{"formula": "La₃S₈Y", "sg": "#1", "xc": "PBEsol", "ΔEf [eV atom⁻¹]": -1.85}
{"formula": "MoS₈Sn₂W", "sg": "#156", "xc": "r2SCAN", "remark": "doubtful: it includes the strain energy of another functional's geometry", "ΔEf [eV atom⁻¹]": -0.45}
{"formula": "Mg4CdS5", "sg": "R3m", "xc": "r2SCAN", "ΔEf [eV atom⁻¹]": -1.49}
{"formula": "CuTi", "sg": "#51", "xc": "HSE06", "remark": "doubtful", "ΔEf [eV atom⁻¹]": -0.07, "measured": "CuTi (P4/nmm): formation enthalpy -22.2 kJ/mol (powder, calorimetry)"}